When the palladium telluride Pd₂Te (P6₃/mmc, #194) is calculated with MS0, the volume is 18.9 Å³ per atom.

We ran DFT (PBEsol) on Ba₂SrIn₃Ge₃H₃ (R3, #146) (remark: doubtful) and found that its mean electron mass is 0.07 electron masses.

We ran hybrid DFT (HSE06) on Mn₂GeSe₄ (I4̄2m, #121) (-2.4% uniaxial strain parallel to [001]) and found that its calculated smallest direct gap is 2.449 eV and its largest spin moment on one atom is 4.341 μB.

When Nb4W2Mo3 (P-3m1) is calculated with PET-OMat-S (machine-learned potential) (remark: without LO-TO splitting), the top optical phonon is 237 cm⁻¹.

When KRuAlH6 (P312) is calculated with DFT (PBEsol) (remark: doubtful), the hole mass (harmonic mean over directions) is 3.545 m_e.

We ran DFT (r2SCAN) on Y2ZrIr3 (P4/mmm) (+2% biaxial strain in the (001) plane) (remark: doubtful) and found that its density of states within about 0.2 eV of the Fermi level is 0.593 states/eV per atom and its energy relative to the unstrained cell is 11.82 meV/atom.

When the Ti-W-Al compound Ti₃WAl₂ (P4/mmm, #123) is calculated with DFT (LDA), the energy of formation is -0.32 eV per atom.

When PtNi₃SiGe (P6̄m2, #187) (at the lattice parameters of CoNi₃SiGe) is calculated with DFT (r2SCAN), the density of states within about 0.2 eV of the Fermi level is 0.488 states/eV per atom.

When the zirconium titanium nickel silicide ZrTiNi₂Si₂ (P4̄m2, #115) (at the lattice parameters of ZrTiPt₂Si₂) is calculated with DFT (PBEsol), the calculated band gap is 0.60 eV.

We ran DFT (PBEsol) on the Fe-Co-Pt-Ni compound Fe₃CoPt₂Ni₂ (Pmmm, #47) (+1.5% strain along [100], no Poisson relaxation) and found that its density of states within about 0.2 eV of the Fermi level is 0.773 states/eV per atom, its spin polarisation near the Fermi level is -42.87 %, its largest spin moment on one atom is 2.809 μB, its energy relative to the unstrained cell is 2.536 meV/atom and its uniaxial stress, positive in tension is 4.693 GPa.

When C₁₂H₂₀CoN₂O₁₂ (C2/m, #12) is calculated with rVV10, the largest spin moment on one atom is 2.618 μB.

When the Pd-Pb compound Pd₂Pb (P6₃/mmc, #194) is calculated with SCAN (remark: doubtful: it includes the strain energy of another functional's geometry), the energy of formation is -0.22 eV per atom.

We ran DFT (r2SCAN) on rhombohedral BFO (R3c, #161) (+2% biaxial strain parallel to (112̄0), zero out-of-plane strain) and found that its largest spin moment on one atom is 3.892 μB, its energy relative to the unstrained cell is 6.581 meV/atom and its mean in-plane stress, positive in tension is 3.941 GPa. As measured, BiFeO3 (R3c) has an ordered moment of 3.9 μB (for Fe, give or take 0.2, including the spin that spreads onto neighbouring oxygen, at 5 K, by inelastic neutron scattering, on a single crystal).

We ran DFT (PBEsol) on the magnesium beryllium nickel selenide Mg₅BeNiSe₈ (Immm, #71) and found that its energy of formation is -0.86 eV per atom.

We ran DFT (PBEsol) on TiIr2 (Fd-3m) and found that its volume is 15.5 Å³ per atom.

We ran hybrid DFT (HSE06) on zirconium oxide (Pca2₁, #29) ((010)-plane biaxial strain: +3%) and found that its volume is 11.8 Å³ per atom. Experiment gives unstrained ZrO2 (Pca21) a volume of 11.28 Å³/atom (diffraction).